Formula, Space group, System, Functional, Remark, Result, expt.
Cu2MnCl4, #82, -, sX-LDA, -, net moment 0.71 μB per atom, -
Ba3ZnO4, #167, -, MACE-MPA-0 (machine-learned potential), -, bulk modulus 68 GPa, -
cristobalite-type PNO, #24, -, r2SCAN+D3(BJ), -, hole mass (harmonic mean over directions) 2.091 m_e, -
MnAl2PbO6, #146, -, DFT (PBEsol), not the ground state, elastic constant C44 64.96 GPa; largest spin moment on one atom 2.489 μB; Poisson's ratio (Hill average) 0.296; longitudinal speed of sound in a polycrystal 6.563 km/s; transverse speed of sound in a polycrystal 3.531 km/s; elastic Debye temperature 540.5 K, -
B7N5P2, #160, -, SevenNet-0 (machine-learned potential), -, lowest optical phonon at the zone centre (negative if imaginary) 109.0 cm⁻¹, -
MgLa2SiO6, #148, -, DFT (PBEsol), -, lowest optical phonon at the zone centre (negative if imaginary) 38.28 cm⁻¹; mean electronic relative permittivity 4.704; long-wavelength refractive index (mean over directions) 2.169; birefringence (extraordinary less ordinary index) -0.022, -
AgAl3, P63/mmc, -, SevenNet-l3i5 (machine-learned potential), -, energy of formation 0.12 eV per atom, -
LiTlBr2Cl2, Cm, -, DFT-LDA, doubtful, hole mass (harmonic mean over directions) 1.999 m_e, -
VFe2Pd6, #69, -, BEEF-vdW, doubtful, calculated band gap 0.00 eV, -
thoreaulite (Ta2SnO6), -, (010)-plane biaxial strain: -1.5%, PET-OMAD-S (machine-learned potential), -, volume 12.7 Å³ per atom, unstrained Ta2SnO6 (Cc): volume = 12.85 Å³/atom (diffraction)
Mg2Cd2ZnSe5, P1, on the lattice of Mg2Cd2ZnS5, DFT (r2SCAN), doubtful, hole mass (harmonic mean over directions) 0.432 m_e, -
CH6BF4N3, #160, at 3 gigapascals, HISS, -, mean electron mass 1.86 electron masses, -
La2Ir3RhGe4, #115, at 20 gigapascals, r2SCAN+rVV10, -, reflectance at 589 nm 49.80 %; extinction coefficient at 589 nm 2.811; refractive index at 193 nm 1.970; extinction coefficient at 193 nm 1.758, -
Cu2FeGeSe4, #31, -, DFT (r2SCAN), not the ground state, calculated band gap 0.23 eV, -
Ag2HgSiSTe3, Cm, -, revPBE0, -, calculated band gap 1.77 eV, -
VZrCN, R3m, -, rVV10, doubtful: it includes the strain energy of another functional's geometry, energy of formation -0.99 eV per atom, -
Co5In2Ni, R3m, -2% biaxial strain in the (10-10) plane, DFT (PBEsol), -, net moment 1.02 μB per atom, -
MoCoFe2, P4/mmm, -, MACE-MPA-0 (machine-learned potential), -, shear modulus (Hill average) 73.37 GPa; Young's modulus (Hill average) 190.9 GPa; elastic constant C11 207.3 GPa; elastic constant C12 99.67 GPa; elastic constant C13 158.8 GPa; elastic constant C33 248.3 GPa, -
Fe3Co3Pt4, #156, -, MACE-MPA-0 (machine-learned potential), -, energy of formation 0.00 eV per atom, -
Pt2NiAgCo8, P2/m, -2% uniaxial strain along [010], DFT (r2SCAN), -, net moment 1.39 μB per atom, -
Sc4CGa2, #139, lattice fixed to that of Y4CGa2, DFT-LDA, "doubtful: the average over energy may be far from the value at the Fermi level itself, and can even change the other way", density of states within about 0.2 eV of the Fermi level 0.315 states/eV per atom, -
Y4STe5, C2/m, on the lattice of Sc4STe5, DFT (PBEsol), -, density of states within about 0.2 eV of the Fermi level 0.338 states/eV per atom, -
Rh3Ni3Ru2Al8, #123, (001)-plane biaxial strain: +0.5%, SevenNet-0 (machine-learned potential), -, "energy relative to the unstrained cell 0.279 meV/atom; mean in-plane stress, positive in tension 0.663 GPa", -
ordered MgHfPt2Sb0.5As1.5, #5, (001)-plane biaxial strain: -2.4%, DFT (PBEsol), -, volume 19.0 Å³ per atom, -